Computed values

With DFT-PBE, we obtain for the (11$\bar{2}$0) surface of trigonal TaMoCN (P3m1) (film thickness 4.4 Å) a density of states within about 0.2 eV of the Fermi energy of 0.421 states/eV per atom.
With WC, we obtain for the (100) surface of orthorhombic MoNi$_{3}$ (Pmmn) (film thickness 6.4 Å) a density of states within about 0.2 eV of the Fermi energy of 1.040 states/eV per atom.
With PET-MAD-S 1.6 (machine-learned potential), we obtain for cubic AgPd$_{3}$ (Pm$\bar{3}$m) an incompressibility of 148 GPa.
Calculations on a (110) slab of MgO (~10 Å thick) with DFT-r2SCAN yield a valence band maximum below the vacuum level of 4.84 eV.
In the lab, bulk SiO2 (P42/mnm) shows an optical gap of 8.75 eV (single crystal, 290 K, optical absorption threshold). Calculations on the (100) surface of stishovite (SiO$_{2}$) (P4$_{2}$/mnm) (film thickness 4.2 Å) with PBE0@PBE yield a calculated smallest direct gap of 7.273 eV.
Calculations on Ba2TiPbO6 (P4mm) with DFT-PBE yield a G$_{H}$ of 63.81 GPa, an E$_{Hill}$ of 158.7 GPa, a C$_{11}$ of 229.1 GPa, a C$_{12}$ of 70.98 GPa, a C$_{13}$ of 62.36 GPa and a C$_{33}$ of 122.9 GPa.
Calculations on rhombohedral Ni$_{4}$As$_{3}$Se$_{5}$ (R3) with DFT-PBEsol yield a length of lattice vector a of 8.184 Å and a unit-cell parameter c of 10.07 Å.
In experiments on Ni (Fm-3m), the mean surface energy is 2.28 J/m² (crystal-vapor). With DFT-PBEsol, we obtain for the (111) surface of Ni (film thickness 4.0 Å) (remark: doubtful: it includes the strain energy of another functional's geometry) a surface formation energy of 2.26 J/m^2.
Calculations on a neutral Ga vacancy in zinc-blende GaP (F-43m) (32-atom cell) with DFT (LDA) (remark: doubtful: the moment doesn't fit the electron count, so bands are partly filled on this k-mesh) yield a total spin magnetic moment of the cell of 1.83 μ_B and a maximum local spin moment of 0.121 μ_B.
With DFT-PBE, we obtain for the (001) surface of TiN (film thickness 6.4 Å) a mean nearest-neighbor separation of 2.062 Å, a vertical distance between the film's topmost and bottommost nuclei of 4.395 Å and a minimum interatomic distance of 1.993 Å.
With DFT-PBE, we obtain for the (001) surface of HfTiO4 (P21) (10.1 Å film) an E$_{vac}$ − E$_{CBM}$ of 1.78 eV.
With DFT-r2SCAN, we obtain for cubic W$_{3}$SiC$_{4}$ (P$\bar{4}$3m) (remark: doubtful: it includes the strain energy of another functional's geometry) a formation energy per atom of 0.41 eV per atom.
Calculations on Se substituting for Cl in a sheet of CrOCl (25% Se) with DFT-PBE yield a total spin magnetic moment of the cell of 11 μ_B and a maximum local spin moment of 2.753 μ_B.
Calculations on tetragonal LiFeAs (P4/nmm) with DFT-PBE yield a density of states within about 0.4 eV of the Fermi energy of 0.623 states/eV per atom and a maximum local spin moment of 0.376 μ_B.
When AgInS2 (chalcopyrite, I-42d) is measured, the Debye temperature is 201 K. With r2SCAN+D4, we obtain for AgInS2 (C2/m) a G$_{H}$ of 25.31 GPa, an E$_{Hill}$ of 68.67 GPa, a Voigt-Reuss-Hill Poisson ratio ν$_{VRH}$ of 0.357, a speed of sound (longitudinal, polycrystalline) of 4.330 km s⁻¹, an isotropic aggregate V$_{S}$ of 2.044 km s⁻¹ and a Debye temperature Θ$_{D}$ from the average sound velocity of 253.8 K.
Calculations on a neutral O vacancy (site 1 of 3) in Ba3Zr2O7 (I4/mmm) (24-atom cell, from the pure elements) with DFT (LDA) yield an E$_{f}$ of 7.26 eV.
Calculations on substitutional Se on the S site (site 4 of 4) in orthorhombic NbWMo$_{2}$S$_{8}$ (Pmm2) (1 of 16 replaced) with SevenNet-0 (machine-learned potential) (remark: doubtful: it includes the strain energy of another functional's geometry) yield an energy of substitution of 0.31 eV.
With AM05, we obtain for the (100) surface of orthorhombic Y$_{2}$Ni$_{2}$Al (Immm) (film thickness 4.1 Å) a calculated E$_{g}$ of 0.00 eV.
With DFT-PBE, we obtain for substitutional N on the B site in FeB-type TiB (1 of 16 replaced) a density of states within about 0.4 eV of the Fermi energy of 0.505 states/eV per atom.
Calculations on B2 PdIn with optB86b-vdW yield a density of states within about 0.2 eV of the Fermi energy of 0.358 states/eV per atom and a Fermi-surface average of v$_{F}$ of 10.20 10⁵ m/s.
With DFT (LDA), we obtain for a neutral vacant C site in rhombohedral Ti$_{2}$CN (R$\bar{3}$m) (28-atom simulation cell) a density of states within about 0.4 eV of the Fermi energy of 0.326 states/eV per atom.
With DFT-r2SCAN, we obtain for the (110) surface of zinc-blende SiGe (F-43m) (3.9 Å film, hydrogen-capped) a calculated smallest direct gap of 2.433 eV.
Calculations on SnSi2C3 (Imm2) with rSCAN yield an electron band mass of 0.29 m_0.
Calculations on a neutral vacant Ca site in trigonal CaAl$_{2}$Si$_{2}$ (P$\bar{3}$m1) (in-plane strain: +1% biaxial, plane: (0001), cell size: 30 atoms, μ$_{i}$ = μ$_{i}$(pure element)) with DFT-PBEsol (remark: doubtful: it includes the strain energy of another functional's geometry) yield an E$_{f}$ of 3.75 eV.